Calculated properties

* Ba3CaMg (Cmcm), (001)-oriented surface, 6.2 Å thick layer: HSE06 hybrid DFT calculated energy band gap 0.00 eV
* Au2GeBi2 (P-1), (100)-oriented surface, 7.9 Å thick layer: DFT (PBEsol) near-Fermi-level density of states (DOS, window half-width ≈ 0.2 eV) 0.364 states/eV per atom
* GdPdBi, (110)-oriented film, about 12 Å thick, with lanthanum in place of the outermost gadolinium: HSE06 hybrid DFT net magnetization 1.40 μB per atom
* ZrVGe (I4/mmm), (001) surface, 21.6 Å film: r²SCAN+rVV10 vacuum work function 3.02 eV
* CoPt2Cu4 (P1): r2SCAN meta-GGA near-Fermi-level density of states (DOS, window half-width ≈ 0.4 eV) 0.483 states/eV per atom, spin polarisation near the Fermi level -35.99 %, max. atomic spin moment m_s 1.995 μB
* BeZnTe2 (Pna21), (010)-oriented surface, 4.1 Å thick layer: DFT (PBEsol) calculated minimum direct band gap 2.638 eV
* Pt2NiCu3 (I41/amd): r2SCAN meta-GGA formation energy -0.10 eV per atom
* Bi2InSbTe6 (Imm2), (010)-oriented surface, 9.5 Å thick layer: BEEF-vdW near-Fermi-level density of states (DOS, window half-width ≈ 0.2 eV) 0.589 states/eV per atom
* K4AuCuAs2 (C2/m): HSE06 hybrid DFT volume per atom 29.1 Å³/atom
* Ca2Bi2SbPO8 (Cm): DFT (PBEsol) calculated energy band gap 1.97 eV
* BaAl2S4 (I422), (100)-oriented surface, 7.7 Å thick layer: PBEsol+D3(BJ) (remark: doubtful: it includes the strain energy of another functional's geometry) surface formation energy 0.48 J/m²
* MgBe2Se3 (Cc), S replacing Se (next to 3 Be and 1 Mg), doped with 16.7% sulfur: DD-RSH-CAM calculated largest eigenvalue gap in the neighborhood of the Fermi level 4.112 eV, calculated electronic gap between occupied and empty levels 4.112 eV
* LaAuPb (Cmc21), Sr replacing La, 1-in-8 replacement: DFT (PBEsol) lattice parameter a 4.841 Å, length of lattice vector b 8.371 Å, lattice parameter c 7.806 Å, doped-site bond distance d_avg, averaged over the 14 nearest neighbours 3.502 Å, relative change in volume per atom 0.223 %
* Ca3SiO5 (P63mc), neutral Si vacancy, 36-atom cell: DFT (PBEsol) (remark: doubtful: two programs disagree under PBEsol) total spin magnetic moment of the cell 2 μB
* Au12In3Bi (Amm2): r2SCAN meta-GGA near-Fermi-level density of states (DOS, window half-width ≈ 0.4 eV) 0.272 states/eV per atom
* At2BrCl5 (Cm): rVV10 electron band mass 0.85 m_0
* MnPt5 (C2/m): r2SCAN meta-GGA (remark: not the ground state) mean Pt–neighbor distance (12 nearest neighbors) 2.778 Å
* PbO2, (010) film, about 15 Å thick: r2SCAN meta-GGA valence band maximum below the vacuum level 7.59 eV
* Na2UI6 (R-3), 2D form, number of layers: 1: HSEsol calculated energy band gap 2.66 eV
* V6RhCo (Pm-3), neutral Rh-site vacancy, cell size N_atoms = 32: BEEF-vdW near-Fermi-level density of states (DOS, window half-width ≈ 0.4 eV) 1.190 states/eV per atom
* CaAg3Ga3 (P21/m), (010)-oriented surface, 4.4 Å thick layer: HSE06 hybrid DFT vacuum work function 3.94 eV
* SrMg2Zn2In2 (R-3m), (11-20)-oriented surface, 6.9 Å thick layer: DFT (PBEsol) vacuum work function 3.77 eV
* hexagonal YH3O3 (P63/m), (0001)-oriented surface, 8.7 Å thick layer: N12-SX CBM depth below vacuum 1.05 eV
* SbSI (C2/m), neutral Sb-on-I antisite, 36-atom cell: HSE06+D3(BJ) calculated largest eigenvalue gap in the neighborhood of the Fermi level 1.348 eV, calculated electronic gap between occupied and empty levels 1.348 eV [observed: undoped SbSI (paraelectric orthorhombic Pnma): band gap = 1.89 eV (single crystal, 300 K, optical absorption spectroscopy)]
* Hf6ZnSn2 (P-62m): r2SCAN meta-GGA lattice parameter a 7.673 Å, lattice parameter c 3.744 Å, crystal density 11.95 g cm⁻³, mean nearest-neighbour distance 2.841 Å, shortest nearest-neighbor distance 2.663 Å
* Nb8W (I4/mmm), (110)-oriented surface, 13.8 Å thick layer: r²SCAN+SOC near-Fermi-level density of states (DOS, window half-width ≈ 0.2 eV) 1.221 states/eV per atom
* MgIn2HfO6 (R3), neutral Mg-site vacancy, cell size N_atoms = 40: PBEsol+SOC total spin magnetic moment of the cell 1.998 μB, max. atomic spin moment m_s 0.280 μB, highest atom-resolved orbital moment m_L in absolute value 0.003 μB
* Sn2HgBi2 (P-1): HSE12 calculated energy band gap 0.00 eV
* MnFe6Ga6 (Immm): DFT (PBEsol) near-Fermi-level density of states (DOS, window half-width ≈ 0.4 eV) 0.542 states/eV per atom, spin polarisation near the Fermi level -34.06 %, max. atomic spin moment m_s 3.571 μB
* K2P3 (Fddd), neutral K-site vacancy (8-fold site), cell size N_atoms = 40: RS-DDH calculated largest eigenvalue gap in the neighborhood of the Fermi level 1.558 eV, total spin magnetic moment of the cell 1 μB, max. atomic spin moment m_s 0.086 μB
* IrCo2Ni3Si6 (Pmm2), neutral Ni-site vacancy (site 1 of 3), 48-atom supercell, referenced to the pure elements: r²SCAN+rVV10 (remark: doubtful: it includes the strain energy of another functional's geometry) E_f 1.45 eV
* scheelite CaWO4, (101)-oriented surface, 9.5 Å thick layer: HSE06 hybrid DFT calculated minimum direct band gap 5.798 eV